ferroelectric LiTaO3 (R3c) by PBE (remark: doubtful: it includes the strain energy of another functional's geometry) -> E_form -2.75 eV atom⁻¹ [expt.: formation enthalpy = -1416 kJ/mol (rhombohedral, powder, 298 K, oxide melt solution calorimetry with thermochemical cycle)]
WSiC₂ (P3m1, trigonal) by r2SCAN+rVV10 -> E_form 0.16 eV atom⁻¹